Computed values

Calculations on hexagonal Nb-Ru compound NbRu (P-6m2) (keeping the NbCu lattice) with r²SCAN yield a density of states N(E) averaged over approximately EF ± 0.2 eV of 1.190 states/eV per atom and a Fermi velocity averaged over the Fermi surface of 4.471 10⁵ m/s.
Calculations on MgScGe2 (Amm2) (-1.6% biaxial strain in the (001) plane) with GGA-PBEsol yield a density of states N(E) averaged over approximately EF ± 0.2 eV of 0.440 states/eV per atom, a Fermi velocity averaged over the Fermi surface of 4.583 10⁵ m/s, an energy relative to the unstrained structure of 5.972 meV/atom and an average in-plane normal stress (+ tensile, − compressive) of -3.182 GPa.
Calculations on tetragonal Cu-In compound CuIn4 (I4/mmm) with revPBE yield a density of states N(E) averaged over approximately EF ± 0.2 eV of 0.403 states/eV per atom.
With r²SCAN+rVV10, we obtain for Sr2TiRuO6 (I4/m) a density of states N(E) averaged over approximately EF ± 0.2 eV of 0.217 states/eV per atom, a spin polarisation of the electronic states near the Fermi level of -100 % and a maximum local spin moment of 1.464 Bohr magnetons.
With rev-vdW-DF2, we obtain for hexagonal Sb (P6_3/mmc) a density of states N(E) averaged over approximately EF ± 0.2 eV of 0.723 states/eV per atom and a Fermi velocity averaged over the Fermi surface of 10.38 10⁵ m/s.
With r²SCAN+rVV10, we obtain for CaCoO2 (P4/mmm) a density of states N(E) averaged over approximately EF ± 0.2 eV of 0.632 states/eV per atom, a Fermi velocity averaged over the Fermi surface of 3.143 10⁵ m/s, a spin polarisation of the electronic states near the Fermi level of -80.08 % and a maximum local spin moment of 2.061 Bohr magnetons.
With GGA-PBEsol, we obtain for bct Sn (I4/mmm) (-3.6% uniaxial deformation along [100]) a density of states N(E) averaged over approximately EF ± 0.2 eV of 0.533 states/eV per atom, a Fermi velocity averaged over the Fermi surface of 15.26 10⁵ m/s and an axial stress under uniaxial loading (tensile positive) of -0.906 GPa.
Calculations on AlCu (Pm-3m) with WC yield a density of states N(E) averaged over approximately EF ± 0.2 eV of 0.317 states/eV per atom and a Fermi velocity averaged over the Fermi surface of 8.967 10⁵ m/s.
Calculations on hexagonal Ni-Ga compound Ni2Ga (P6_3/mmc) with GGA-PBE (remark: doubtful) yield a density of states N(E) averaged over approximately EF ± 0.2 eV of 0.503 states/eV per atom.
With GGA-PBE, we obtain for rhombohedral gold iodide Au2I3 (R-3c) a density of states N(E) averaged over approximately EF ± 0.2 eV of 0.826 states/eV per atom.
With rev-vdW-DF2, we obtain for Ta3Ge4Si2 (C2) (+0.75% shear strain between [010] and [001]) a density of states N(E) averaged over approximately EF ± 0.2 eV of 0.394 states/eV per atom, an energy relative to the unstrained structure of 0.305 meV/atom and a shear stress component of 0.815 GPa.
Calculations on PtGe (F-43m) with revTPSS yield a density of states N(E) averaged over approximately EF ± 0.2 eV of 0.420 states/eV per atom and a Fermi velocity averaged over the Fermi surface of 9.618 10⁵ m/s.
With PW91+U, we obtain for GdCuAs2 (P4/nmm) a density of states N(E) averaged over approximately EF ± 0.2 eV of 0.234 states/eV per atom and a maximum local spin moment of 6.882 Bohr magnetons.
With WC, we obtain for PtAgCuAl (Pmmm) a density of states N(E) averaged over approximately EF ± 0.2 eV of 0.381 states/eV per atom and a Fermi velocity averaged over the Fermi surface of 6.872 10⁵ m/s.
With GGA-PBEsol, we obtain for TaTi3Si4 (Pmmm) (+2% uniaxial strain along [001]) a density of states N(E) averaged over approximately EF ± 0.2 eV of 0.544 states/eV per atom, an energy relative to the unstrained structure of 2.387 meV/atom and an axial stress under uniaxial loading (tensile positive) of 3.122 GPa.
Calculations on trigonal Ge2SbAuTe5 (P3m1) (-1% (0001) biaxial strain) with GGA-PBE yield a density of states N(E) averaged over approximately EF ± 0.2 eV of 0.643 states/eV per atom, an energy relative to the unstrained structure of 0.990 meV/atom and an average in-plane normal stress (+ tensile, − compressive) of -0.577 GPa.
Calculations on tetragonal hafnium zirconium nitride HfZrN2 (P4/mmm) (+2% uniaxial deformation along [100]) with LAK yield a density of states N(E) averaged over approximately EF ± 0.2 eV of 0.312 states/eV per atom, a Fermi velocity averaged over the Fermi surface of 10.04 10⁵ m/s, an energy relative to the unstrained structure of 4.935 meV/atom and an axial stress under uniaxial loading (tensile positive) of 6.566 GPa.
Calculations on cubic Zr4C3N (Pm-3m) with GGA-PBEsol yield a density of states N(E) averaged over approximately EF ± 0.2 eV of 0.198 states/eV per atom, a polycrystalline shear modulus in the Voigt-Reuss-Hill approximation of 183.4 GPa, a Young's modulus E in the Hill approximation of 440.6 GPa, an elastic constant C11 of 525.1 GPa, an elastic constant C12 of 106.3 GPa and an elastic constant C44 of 167.8 GPa.
Calculations on CoPt2NiAl4 (Amm2) (+4.5% biaxial strain in the (001) plane, other dimensions held) with BLYP yield a density of states N(E) averaged over approximately EF ± 0.2 eV of 0.536 states/eV per atom.
With LDA, we obtain for cubic Pt-In-Tl compound PtInTl (F-43m) (keeping the PtInAl lattice) a density of states N(E) averaged over approximately EF ± 0.2 eV of 0.335 states/eV per atom and a Fermi velocity averaged over the Fermi surface of 12.31 10⁵ m/s.
With GGA-PBE, we obtain for GeSi4C4Sn (Imm2) a density of states N(E) averaged over approximately EF ± 0.2 eV of 0.140 states/eV per atom.
With LDA, we obtain for orthorhombic lead nickel oxide PbNi2O3 (Cmmm) (keeping the PbPd2O3 lattice) a density of states N(E) averaged over approximately EF ± 0.2 eV of 0.875 states/eV per atom, a spin polarisation of the electronic states near the Fermi level of -57.51 % and a maximum local spin moment of 0.647 Bohr magnetons.
Calculations on NbN (Fm-3m) with r²SCAN yield a density of states N(E) averaged over approximately EF ± 0.2 eV of 0.475 states/eV per atom, a Fermi velocity averaged over the Fermi surface of 8.497 10⁵ m/s, a polycrystalline shear modulus in the Voigt-Reuss-Hill approximation of 126.5 GPa, a Young's modulus E in the Hill approximation of 335.9 GPa, an elastic constant C11 of 676.6 GPa and an elastic constant C12 of 149.3 GPa. As measured, NbN (Fm-3m) has a shear modulus of 165 GPa (Voigt average of elastic constants measured by neutron scattering), a Young's modulus of 400 GPa (sound velocity), a C11 of 608 GPa (295 K, neutron scattering) and a C12 of 134 GPa (295 K, neutron scattering).
With rVV10, we obtain for monoclinic zirconium titanium nitride Zr2Ti3N5 (C2/m) (under 3 GPa) a density of states N(E) averaged over approximately EF ± 0.2 eV of 0.417 states/eV per atom.
With PW91, we obtain for orthorhombic Mn-Fe compound MnFe3 (Pmm2) (+0.8% (010) biaxial strain) a density of states N(E) averaged over approximately EF ± 0.2 eV of 1.117 states/eV per atom, a Fermi velocity averaged over the Fermi surface of 3.040 10⁵ m/s, an energy relative to the unstrained structure of 2.077 meV/atom and an average in-plane normal stress (+ tensile, − compressive) of 4.171 GPa.
With GGA-PBE, we obtain for rhombohedral Cu-Zn compound Cu3Zn2 (R-3m) (+4.5% (0001) biaxial strain) (remark: doubtful) a density of states N(E) averaged over approximately EF ± 0.2 eV of 0.336 states/eV per atom.
With GGA-PBE, we obtain for nickeline (NiAs) (-0.8% (0001) biaxial strain) a density of states N(E) averaged over approximately EF ± 0.2 eV of 0.570 states/eV per atom, an energy relative to the unstrained structure of 1.150 meV/atom and an average in-plane normal stress (+ tensile, − compressive) of -1.782 GPa.
With PBE+rVV10L, we obtain for hexagonal WPBr (P-6m2) a density of states N(E) averaged over approximately EF ± 0.2 eV of 0.824 states/eV per atom.
With LDA, we obtain for rhombohedral Nb-Ni-Ag compound Nb2Ni3Ag (R-3m) a density of states N(E) averaged over approximately EF ± 0.2 eV of 1.636 states/eV per atom and a maximum local spin moment of 0.002 Bohr magnetons.
With rSCAN, we obtain for tetragonal iron cobalt gallium carbide Fe3Co3Ga2C (P4mm) (under 4.5 GPa) a density of states N(E) averaged over approximately EF ± 0.2 eV of 0.566 states/eV per atom, a spin polarisation of the electronic states near the Fermi level of -15.80 % and a maximum local spin moment of 2.765 Bohr magnetons.
With GGA-PBE, we obtain for TiMo2Si6 (C222) a density of states N(E) averaged over approximately EF ± 0.2 eV of 0.368 states/eV per atom.
Calculations on hexagonal MoSiC2 (P6_3mc) with r²SCAN+rVV10+SOC yield a density of states N(E) averaged over approximately EF ± 0.2 eV of 0.309 states/eV per atom.